Cd4As2I3 [Pa-3] / revPBE / average volume per atom: 34.1 A^3/atom [experiment: volume 30.46 Å³/atom (diffraction)]
La3Ni [Pnma] / HSEsol / average volume per atom: 29.5 A^3/atom
α-cesium chloride / vdW-DF2 / average volume per atom: 37.4 A^3/atom [experiment: volume 35.04 Å³/atom (diffraction)]
brucite magnesium dihydroxide [P-3m1] / optB88-vdW / average volume per atom: 8.2 A^3/atom [experiment: volume 8.20 Å³/atom (diffraction)]
HgCr2Se4 [Fd-3m] / HSE06+D3 (remark: D3 may have made this false) / average volume per atom: 21.5 A^3/atom
beta-gallium(III) oxide [C2/m] / PBEsol / average volume per atom: 10.6 A^3/atom [experiment: volume 10.44 Å³/atom (273 K, diffraction)]
K2Mn(SO4)2·2H2O [P-1] / vdW-DF3-opt2 / average volume per atom: 11.7 A^3/atom [experiment: volume 11.94 Å³/atom (diffraction)]
chromium monoboride [Cmcm] / vdW-DF3-opt2 / average volume per atom: 8.2 A^3/atom [experiment: volume 8.55 Å³/atom (diffraction)]
strontianite (SrCO3) [Pnma] / r²SCAN+D4 / average volume per atom: 12.8 A^3/atom [experiment: volume 12.76 Å³/atom (diffraction)]
scheelite-type strontium molybdate [I41/a] / revPBE / average volume per atom: 15.8 A^3/atom [experiment: volume 14.64 Å³/atom (298 K, diffraction)]
ScSI [Pmmn] / r²SCAN+D4 / average volume per atom: 30.0 A^3/atom
Pb3BiV3O12 [Cc] / RPBE / average volume per atom: 18.7 A^3/atom
L12 PtFe3 [Pm-3m] / optB88-vdW / average volume per atom: 13.0 A^3/atom [experiment: volume 12.97 Å³/atom (diffraction)]
NaV2O4 [C2/c] / SCAN / average volume per atom: 11.6 A^3/atom [experiment: volume 11.58 Å³/atom (293 K, diffraction)]
cubic lanthana [Ia-3] / BLYP / average volume per atom: 19.2 A^3/atom [experiment: volume 18.62 Å³/atom (diffraction)]
h-holmium manganite / LDA / average volume per atom: 11.5 A^3/atom [experiment: volume 12.43 Å³/atom (diffraction)]
CrB-type scandium monosilicide / PET-MAD (a learned potential that was trained on r²SCAN), at its own relaxed structure and not DFT's / average volume per atom: 18.0 A^3/atom
MgCu2-type Zn2Zr / vdW-DF2 / average volume per atom: 18.1 A^3/atom [experiment: volume 16.86 Å³/atom (diffraction)]
AlTi2N MAX phase / AM05 / average volume per atom: 12.8 A^3/atom
IrGe [Pnma] / OFR2 / average volume per atom: 15.5 A^3/atom [experiment: volume 15.37 Å³/atom (diffraction)]
cesium tetrachloromercurate [Pnma] / HSE06+D3 / average volume per atom: 34.5 A^3/atom [experiment: volume 35.76 Å³/atom (295 K, diffraction)]
Bi2Ba3TeO9 [P-3c1] / HSEsol / average volume per atom: 16.0 A^3/atom [experiment: volume 16.41 Å³/atom (diffraction)]
marcasite-type osmium diphosphide [Pnnm] / LDA / average volume per atom: 14.4 A^3/atom [experiment: volume 14.45 Å³/atom (120 K, diffraction)]
CsCl-type RuHf / HSE06 / average volume per atom: 16.8 A^3/atom [experiment: volume 16.90 Å³/atom (diffraction)]
NbS2Cl2 [C2/m] / BEEF-vdW / average volume per atom: 23.9 A^3/atom [experiment: volume 21.75 Å³/atom (diffraction)]
Ag2RbSbS4 [P3221] / revPBE (remark: it relaxed far from the starting structure) / average volume per atom: 32.4 A^3/atom [experiment: volume 26.49 Å³/atom (diffraction)]
InI [Cmcm] / vdW-DF-cx / average volume per atom: 35.2 A^3/atom [experiment: volume 37.35 Å³/atom (diffraction)]
SrLiBO3 [P21/c] / BLYP / average volume per atom: 12.5 A^3/atom [experiment: volume 11.64 Å³/atom (diffraction)]
α-Ta5Si3 [I4/mcm] / PBE / average volume per atom: 16.0 A^3/atom [experiment: volume 15.44 Å³/atom (diffraction)]
delafossite AgInO2 [R-3m] / B3LYP / average volume per atom: 15.3 A^3/atom [experiment: volume 14.63 Å³/atom (diffraction)]
Sr2SnSe5 [P21212] / optB86b-vdW / average volume per atom: 26.9 A^3/atom [experiment: volume 26.99 Å³/atom (293 K, diffraction)]
Na2W2O7 [Cmce] / r²SCAN+D3 / average volume per atom: 14.1 A^3/atom [experiment: volume 14.36 Å³/atom (diffraction)]